When TaSe5 (space group Cmcm) is calculated with r²SCAN+D4, the formation enthalpy is -0.44 eV atom⁻¹.
We ran r²SCAN+rVV10 on CsCuHfTe3 (space group Cmcm) and found that its incompressibility is 31 GPa.
Experiment gives RuB2 (Pmmn) a volume of 8.97 Å³/atom (diffraction). When orthorhombic RuB2 is calculated with DFT-PBEsol, the mean atomic volume is 8.8 Å3/atom.
When double perovskite NaLa2RuO6 is calculated with DFT-r2SCAN, the calculated E_g^dir is 1.52 eV.
When the (1 0 1) face of IrO2 (space group P4_2/mnm) is calculated with r²SCAN+rVV10, the workfunction is 5.36 eV.
We ran the study of doping limits (r²SCAN, against HSE06's band edges) on MgHgSe2 (space group Pmn21) and found that its E_C − E_F at the n-type doping limit is -0.426 eV and its p-type doping limit above the VBM is 0.10 eV.
We ran DFT-r2SCAN on YGe2 (space group Cmmm) and found that its mean atomic volume is 21.5 Å3/atom.
When a hydrogen interstitial (H_i) in BeGeSb2 (space group I-42d) is calculated with r²SCAN+rVV10, against HSE06's band edges, the depth ΔE of the deepest defect level from the closer of E_c and E_v is 0.15 eV, the donor CTL below the CB minimum is 0.15 eV, the acceptor ionization energy is 0.36 eV and the defect formation energy of interstitial hydrogen in the +1 charge state for E_F at the top of the valence band is 1.70 eV.
When mercury at the gold position (Hg_Au) in AuSO4 (space group Pbca) is calculated with the study of a defect in HSE06 (with r²SCAN+rVV10's lattice and size correction), the acceptor transition level of the defect above the valence band maximum (HSE06) is 2.09 eV, the distance of the deepest charge transition level from the closer band edge, calculated with HSE06 is 1.16 eV and the E_C − E_D of the dopant (HSE06) is 2.40 eV.
We ran r²SCAN+rVV10 on LiGaMo2O8 (space group P-1) and found that its electron DOS mass is 7.53 m₀, its DOS effective mass m_d* for holes is 10.60 m₀, its minimum energy separation to the next conduction band for states near the CBM is 0.20 eV, its minimum directional electron effective mass is 2.77 m₀, its maximum directional electron effective mass is 18.23 m₀ and its splitting between the spin-up and spin-down conduction band minima is 0.00 eV.
When Ni3Cu7 (space group R-3m) is calculated with DFT-r2SCAN, the calculated band-gap energy is 0.00 eV.
When BaCaGdBiO6 (space group P-1) is calculated with DFT-r2SCAN (remark: the magnetic order is undecided), the total magnetic moment per atom is 0.00 μ_B/atom.
As measured, Ca2SnO4 (Pbam) has a band gap of 5.05 eV. When Ca2SnO4 (space group Pbam) is calculated with DFT-HSE06, the calculated E_g^dir is 4.61 eV, the ρ is 4.79 g/cm3 and the energy above the lowest-energy combination of other phases is -24 meV atom⁻¹.
When MgBe4Te5 (space group I-4m2) is calculated with r²SCAN+rVV10, the calculated band-gap energy is 2.29 eV.
We ran DFT-r2SCAN on YAlO3 perovskite and found that its hole polaron level above the VBM is 1.53 eV and its self-trapping energy for holes is 0.495 eV.
We ran DFT-r2SCAN on the (2 1 1) face of MgZr3 (space group Pm-3m) and found that its surface energy γ is 1.70 J/m2.
We ran DFT-PBEsol on the (12-30) face of TlMo3Te3 (space group P6_3/m) and found that its surface energy γ is 0.17 J/m2.
When Rb2NaYCl6 (space group Fm-3m) is calculated with DFT-r2SCAN, the ρ is 2.73 g/cm3, the energy above the lowest-energy combination of other phases is 13 meV atom⁻¹ and the energy of cohesion is 3.87 eV atom⁻¹.
We ran a hybrid's calculation of manganese's light (HSE06 ΔSCF on r²SCAN+U's structure, scaled to measurement) on Ca2BiO2(AsO4) (space group Cmc2_1) and found that its photon energy of Mn(II) emission is 1.938 eV.
We ran r²SCAN+rVV10 on a neutral tin vacancy (V_Sn) in NiAgSn2 (space group P-3m1) (Sn-rich) and found that its defect formation energy is 2.26 eV.
We ran DFT-r2SCAN on Zn3BeS4 (space group I-42m) and found that its total magnetic moment per atom is 0.00 μ_B/atom.
When Ag2CrO2 (space group P-3m1) is calculated with DFT-r2SCAN, the ρ is 7.64 g/cm3, the energy above the lowest-energy combination of other phases is 8 meV atom⁻¹, the energy of cohesion is 4.31 eV atom⁻¹ and the density of states at the Fermi level is 0.34 per eV per atom.
When the (01-12) face of Al2Ti5N3 (space group R-3m) is calculated with RPBE, the N adsorption energy (RPBE) is -1.59 eV.
When RbLiSe2O7 (space group P-1) is calculated with DFT-r2SCAN, the clamped-ion permittivity ε_∞ computed with the r2SCAN functional is 2.56.